Calculated properties

Calculations on Al₅La₃O₁₂ garnet with an estimate of Ce³⁺'s light (PBEsol ΔSCF and a learned potential's force constants, scaled to measurement) yield an est. Ce(III) 5d-to-4f transition energy in emission of 2.00 eV.

With DFT-r2SCAN, we obtain for CoPt2B2 in R-3m a magnetization M of 0.0 Bohr magnetons per atom.

Calculations on GaFeBSe₄ in I4̄ with DFT-HSE06 yield a theoretical VBM–CBM gap of 2.3 eV.

With DFT-HSE06, we obtain for NaCa3IrO6 in R-3c a theoretical direct gap Eg^dir of 1.41 eV.

With r2SCAN+D4, we obtain for LiSb5Te2 in R-3m a mean atomic volume of 29 Å³/atom.

With DFT-r2SCAN, we obtain for Ti₈Rb₃O₈N₄ in P2₁/m a mean atomic volume of 12 Å³/atom.

With DFT-r2SCAN, we obtain for the (100) surface of Heusler AlHfCu₂ in Fm3̄m an E_surf of 2.1 J m-2.

Calculations on Ba8Ga4HfTiTe2O24 in R-3m with DFT-HSE06 yield a theoretical VBM–CBM gap of 3.5 eV.

With HSEsol, we obtain for BiIn₁₅Ba₂₄P₃₂ in P1 a formation energy per atom of -0.9 eV per atom.

Calculations on the (01-12) surface of Sr3As2O6 in R-3c with DFT-r2SCAN yield a VBM depth below vacuum of 5.4 eV.

With DFT-r2SCAN, we obtain for GaSc₂Te in Cmcm a mean atomic volume of 23 Å³/atom.

Calculations on the (010) surface of CaLaNiTaO6 in Pc (against: GaAs) with band alignment (HSE06, as a correction to r2SCAN+U) (remark: about 0.4 eV more on a face of like energy) yield a valence-band discontinuity ΔEv seen by holes from GaAs (HSE06 hybrid functional) of 1.77 eV.

With DFT-r2SCAN, we obtain for NiCo₅Sc₂B in I4mm an incompressibility of 172 GPa.

Calculations on AcNiO3 in Pm-3m with DFT-r2SCAN yield a formation energy per atom of -2.5 eV per atom.

With r2SCAN+rVV10, we obtain for Ti₃CsO₆ in Immm (remark: the magnetic order is undecided) a largest atomic magnetic moment of 0.25 μ_B, a Js of 0.08 T and an energy change from FM to the most stable non-FM ordering of 0.0 meV per magnetic atom.

Calculations on MnTb₂Se₄ in Pnma with DFT-r2SCAN (remark: 4f moments left out) yield a magnetization M of 0.0 Bohr magnetons per atom.

Calculations on Al₄Ga₂O₉ in C2/m with DD-r2SCANH with spin-orbit coupling yield an Eg^dir − Eg (DD-r2SCANH) of 0.10 eV.

With DFT-r2SCAN, we obtain for the (100) surface of Ta₂O₅ in Pnma an E_surf of 0.8 J m-2.

With DFT-HSE06, we obtain for SrAs₂O₆ in P6₃/mcm a mean atomic volume of 12 Å³/atom.

With G0W0@r2SCAN, we obtain for GaZnIO₆ in P4₂nm a theoretical electronic energy gap Eg in the G0W0 approximation of 2.89 eV.

With DFT-r2SCAN, we obtain for HfVGe in I4/mmm a formation energy per atom of -0.7 eV per atom.

With DFT-HSE06, we obtain for B₄As₃P in Pmn2₁ a magnetization M of 0.0 Bohr magnetons per atom.

Calculations on WNb₃C₄ in R3̄m with r2SCAN+rVV10 yield a formation energy per atom of -0.4 eV per atom.

Calculations on Cu₃CsO₄ in Cmmm with DFT-r2SCAN yield a magnetization M of 0.0 Bohr magnetons per atom.

Calculations on Bi₁₆AgYLu₁₄O₄₈ in P1 with r2SCANh yield a theoretical VBM–CBM gap of 1.8 eV.

Calculations on Ge₃Te₄ in R3̄m with r2SCAN+rVV10 yield a magnetization M of 0.0 Bohr magnetons per atom.

With DFT-r2SCAN, we obtain for the (10-14) surface of ZnSi(BO3)2 in R-3 a VBM depth below vacuum of 7.6 eV.

Calculations on ZnHfZrN3 in R3m with DFT-r2SCAN (remark: the magnetic order is undecided) yield a magnetization M of 0.1 Bohr magnetons per atom.

With r2SCAN+rVV10, we obtain for Ir₂BaSb₂ in C2/c a shear modulus μ of 27 GPa and a Young modulus of 72 GPa.

With DFT-HSE06, we obtain for VAl₃O₆ in Pna2₁ a theoretical VBM–CBM gap of 3.4 eV.

Calculations on Sc₄As₃Se in Cmmm with DFT-r2SCAN yield a mean atomic volume of 20 Å³/atom.

Calculations on BiZrTh in I4/mmm with DFT-PBEsol yield a shear modulus μ of 29 GPa and a Young modulus of 79 GPa.